First-principles data

Formula & Space group & Case & Method & Theoretical bandgap energy [eV] & expt. \\
\hline
trigonal Mo$_2$SSe$_2$Te & P3m1 & +2% biaxial strain in the (0001) plane & hybrid DFT (HSE06) & 0.5 & - \\
Cu2GaAlS4 & I-4 & -3% uniaxial strain along [110] & DFT (r2SCAN) & 1.8 & - \\
rhombohedral WMoCa$_6$O$_{12}$ & R$\bar{3}$ & - & hybrid DFT (HSE06) & 4.2 & - \\
tetragonal PbCu$_2$BeS$_4$ & I$\bar{4}$2m & - & mBEEF & 0.0 & - \\
trigonal GaBP$_2$ & P3m1 & +1.6% biaxial strain in the (11-20) plane & DFT (r2SCAN) & 0.3 & - \\
orthorhombic Mn$_2$ScB$_6$ & Immm & - & DFT (r2SCAN) & 0.0 & - \\
orthorhombic NbTaV$_2$O$_8$ & Cmm2 & no spin & DFT (PBEsol) & 0.0 & - \\
tetragonal Al$_8$Ru$_2$Ni$_3$Rh$_3$ & P4/mmm & - & BEEF-vdW & 0.0 & - \\
tetragonal Al$_3$Co$_4$Ge & P4/mmm & at 10 GPa & DFT (r2SCAN) & 0.0 & - \\
trigonal Sn$_4$TeS$_7$ & P3m1 & +3% biaxial strain in the (0001) plane, other dimensions held & DFT (LDA) & 0.8 & - \\
Sc3Ni2Cu & P-3m1 & - & hybrid DFT (HSE06) & 0.0 & - \\
Ca2AlNS2 & Cmc21 & - & evGW0@PBEsol & 4.4 & - \\
RuPtP & F-43m & +0.5% biaxial strain in the (110) plane & LAK & 0.0 & - \\
Cs2NaNF6 & Fm-3m & - & CAM-B3LYP & 7.1 & - \\
orthorhombic SnCdCu$_2$S$_4$ & Fmm2 & - & WC & 0.0 & SnCdCu2S4 (I-42m): band gap 1.38 eV \\
hexagonal GaS & P6$_3$/mmc & started as wurtzite & hybrid DFT (HSE06) & 0.0 & GaS (layered hexagonal, P63/mmc): band gap 2.52 eV (photoconductivity spectroscopy) \\